compound  space group  system  observed  theory  remark  computed smallest direct gap [eV]
BaSrTiSnO6  No. 216  -  -  GW (G0W0@PBE)  -  5.068
Hf2ZrGeO8  No. 10  (001) biaxial strain, ε_∥ = -1.5%, ε_⊥ = 0  -  DFT (r2SCAN)  -  3.391
zinc silicon nitride  No. 160  -  -  GW (G0W0@PBE)  -  1.973
gallium aluminum nitride (Ga3AlN4)  No. 156  -  Ga3AlN4 (alloy, P63mc): band gap = 3.95 eV (film, 106 nm, 300 K, spectroscopic ellipsometry)  HSE06@PBE  -  3.494
cadmium zinc oxide (CdZn3O4)  No. 156  +1.5% (0001) biaxial strain  CdZn3O4 (alloy, P63mc): band gap = 2.46 eV (film, near-band-edge luminescence)  LAK  -  0.773
Sc3In2N5  R-3m  +0.75% biaxial strain in the (0001) plane  -  PBE+rVV10L  -  1.897
ZnGeO2  No. 36  -  -  DFT-PBE  -  2.016
Ge3Si3N8  No. 174  +2% [0001] uniaxial strain, lateral dimensions fixed  -  DFT-PBE  -  2.745
indium aluminum nitride (InAl3N4)  No. 8  uniaxial strain ε = +1.5% along [010]  -  HSE06@PBE  -  3.538
GeSnS3Se  P3m1  on the lattice of ZrSnS3Se  -  vdW-DF-cx  -  0.534
Sr2H2ClBr  No. 99  uniaxial strain ε = +0.8% along [100]  -  HSE06@PBE  -  5.045
B1 zinc(II) oxide  -  -0.5% (001) biaxial strain  unstrained ZnO (wurtzite, P63mc): band gap = 3.2 eV  DFT (LDA)  -  2.664
GeSi2O6  No. 5  -1.2% (001) biaxial strain  -  DFT-PBEsol  -  4.919
sodium strontium tin oxide (Na2SrSnO4)  No. 187  uniaxial strain ε = -0.8% along [0001]  -  HSE06@PBE  -  2.419
lutetium silver zinc phosphide (LuAgZnP2)  No. 156  -  -  GW (G0W0@PBE)  doubtful  1.103
tungsten molybdenum selenide (WMoSe4)  No. 164  -1.5% (0001) biaxial strain  unstrained WMoSe4 (alloy, P63/mmc): smallest direct gap = 1.6 eV (80 K, reflectance)  optB88-vdW  -  1.406
zirconium oxysulfide  No. 119  -  -  DFT-PBEsol  -  0.686
PbB2GeO6  No. 148  (0001) biaxial strain, ε_∥ = -1.5%, ε_⊥ = 0  -  HSE06@PBE  -  5.775
ferroelectric LiNbO3  R3c  +2.4% uniaxial strain along [0001], other dimensions held  unstrained LiNbO3 (R3c): smallest direct gap = 4.0 eV (single crystal, 298 K, direct transition)  HSE06@PBE  -  5.482
SnSiO4  No. 216  -  -  DFT-PBEsol  -  2.636
silver barium fluoride (AgBaF3)  No. 221  -  -  HSE06@PBE  -  4.080
wurtzite indium(III) phosphide  No. 186  -  InP (P63mc): band gap = 1.42 eV (nanostructure, 300 K, photoluminescence)  HSE03  -  1.271
indium vanadium oxide (In4V2O7)  No. 164  -  -  hybrid DFT (HSE06)  -  1.304
Sb4S3Te3  -  2D sheet  -  PBE+D3(BJ)  -  1.072
scandium aluminum nitride (ScAl2N3)  No. 164  -  -  DFT (LDA)  -  2.410
mercury zinc sulfide (HgZnS2)  No. 8  uniaxial strain ε = -1.5% along [010]  -  SCAN  -  0.713
indium scandium aluminum nitride (In2ScAlN4)  No. 6  +2% (100) biaxial strain  -  revTPSS  -  0.882
gallium aluminum antimonide (GaAlSb2)  No. 156  -  -  WC  -  0.149
GaScAl2O6  R3  -2.25% biaxial strain in the (0001) plane, other dimensions held  -  DFT (LDA)  -  5.197
spinel germanium(IV) nitride  -  -  -  DFT-PBEsol  -  2.137
TiSi2O6  No. 21  at a pressure of 6 GPa  -  hybrid DFT (HSE06)  -  6.142
beta-gallium(II) selenide  -  -  smallest direct gap = 1.97 eV (powder, diffuse reflectance)  GW (G0W0@PBE)  -  1.703